Computed values

CuMn2GeS4 [I-42m], at 300 K by r2SCAN => κ$_{L}$ 2.5 W m⁻¹ K⁻¹, κ$_{L}$ (isotopically pure) 2.5 W m⁻¹ K⁻¹, lattice thermal conductivity κ$_{L}$ for 100 nm grains 1.8 W m⁻¹ K⁻¹, lattice thermal diffusivity 1.3 mm²/s, constant-volume volumetric heat capacity ρc_v 1.85 MJ/(m³ K), heat-capacity-weighted anharmonic linewidth (% of frequency) 3.7
Zn2PtO4 [P4322], at 300 K by r2SCAN => κ$_{L}$ 20 W m⁻¹ K⁻¹, κ$_{L}$ (isotopically pure) 20 W m⁻¹ K⁻¹, lattice thermal conductivity κ$_{L}$ for 100 nm grains 6.6 W m⁻¹ K⁻¹, lattice thermal diffusivity 7.0 mm²/s, constant-volume volumetric heat capacity ρc_v 2.86 MJ/(m³ K), heat-capacity-weighted anharmonic linewidth (% of frequency) 1.5
MgZnGeO$_{4}$ [P4$_{1}$22, #91], calculated at 300 K by r2SCAN => κ$_{L}$ 12 W m⁻¹ K⁻¹, κ$_{L}$ (isotopically pure) 13 W m⁻¹ K⁻¹, lattice thermal conductivity κ$_{L}$ for 100 nm grains 5.5 W m⁻¹ K⁻¹, lattice thermal diffusivity 4.1 mm²/s, constant-volume volumetric heat capacity ρc_v 3.02 MJ/(m³ K), heat-capacity-weighted anharmonic linewidth (% of frequency) 1.6
AgGaAl$_{4}$S$_{8}$ [P$\bar{4}$2m, #111], calculated at 300 K by r2SCAN => κ$_{L}$ 3.5 W m⁻¹ K⁻¹, κ$_{L}$ (isotopically pure) 3.6 W m⁻¹ K⁻¹, lattice thermal conductivity κ$_{L}$ for 100 nm grains 2.6 W m⁻¹ K⁻¹, lattice thermal diffusivity 2.2 mm²/s, constant-volume volumetric heat capacity ρc_v 1.64 MJ/(m³ K), heat-capacity-weighted anharmonic linewidth (% of frequency) 1.7
K2MnSe2 [Ibam], at 300 K by r2SCAN+rVV10 => κ$_{L}$ 1.4 W m⁻¹ K⁻¹, κ$_{L}$ (isotopically pure) 1.4 W m⁻¹ K⁻¹, lattice thermal conductivity κ$_{L}$ for 100 nm grains 1.1 W m⁻¹ K⁻¹, lattice thermal diffusivity 1.0 mm²/s, constant-volume volumetric heat capacity ρc_v 1.36 MJ/(m³ K), heat-capacity-weighted anharmonic linewidth (% of frequency) 2.9
hexagonal YPO4 [P6222], at 300 K by r2SCAN => κ$_{L}$ 3.7 W m⁻¹ K⁻¹, κ$_{L}$ (isotopically pure) 3.7 W m⁻¹ K⁻¹, lattice thermal conductivity κ$_{L}$ for 100 nm grains 3.0 W m⁻¹ K⁻¹, lattice thermal diffusivity 1.9 mm²/s, constant-volume volumetric heat capacity ρc_v 1.95 MJ/(m³ K), heat-capacity-weighted anharmonic linewidth (% of frequency) 2.0 [observed: YPO4 (I41/amd): thermal conductivity 12.02 W/(m K) (polycrystal, 98% dense, 293 K, from thermal diffusivity and specific heat)]
BiPdSbO$_{6}$ [P312, #149], calculated at 600 K by r2SCAN => phonon thermal conductivity along the a axis 3.8 W m⁻¹ K⁻¹, lattice thermal conductivity along the b axis 3.8 W m⁻¹ K⁻¹, κ$_{lat}$ (c axis) 2.9 W m⁻¹ K⁻¹
TaVO$_{5}$ [P4/n, #85], calculated at 300 K by r2SCAN => phonon thermal conductivity along the a axis 6.2 W m⁻¹ K⁻¹, lattice thermal conductivity along the b axis 6.2 W m⁻¹ K⁻¹, κ$_{lat}$ (c axis) 4.7 W m⁻¹ K⁻¹
Ho3CuGeS7 [P63], at 600 K by r2SCAN => κ$_{L}$ 1.0 W m⁻¹ K⁻¹, κ$_{L}$ (isotopically pure) 1.0 W m⁻¹ K⁻¹, lattice thermal conductivity κ$_{L}$ for 100 nm grains 0.85 W m⁻¹ K⁻¹, lattice thermal diffusivity 0.51 mm²/s, constant-volume volumetric heat capacity ρc_v 2.00 MJ/(m³ K), heat-capacity-weighted anharmonic linewidth (% of frequency) 5.1
Sr$_{3}$Te$_{2}$Se [Immm, #71], calculated at 600 K by r2SCAN+rVV10 => phonon thermal conductivity along the a axis 2.7 W m⁻¹ K⁻¹, lattice thermal conductivity along the b axis 3.1 W m⁻¹ K⁻¹, κ$_{lat}$ (c axis) 2.7 W m⁻¹ K⁻¹
Ba3CoTa2O9 [P-3m1], at 600 K by r2SCAN+U => phonon thermal conductivity along the a axis 3.2 W m⁻¹ K⁻¹, lattice thermal conductivity along the b axis 3.2 W m⁻¹ K⁻¹, κ$_{lat}$ (c axis) 2.6 W m⁻¹ K⁻¹
InAlO3 [P63/mmc], at 600 K by r2SCAN => κ$_{L}$ 13 W m⁻¹ K⁻¹, κ$_{L}$ (isotopically pure) 13 W m⁻¹ K⁻¹, lattice thermal conductivity κ$_{L}$ for 100 nm grains 8.5 W m⁻¹ K⁻¹, lattice thermal diffusivity 3.6 mm²/s, constant-volume volumetric heat capacity ρc_v 3.48 MJ/(m³ K), heat-capacity-weighted anharmonic linewidth (% of frequency) 2.4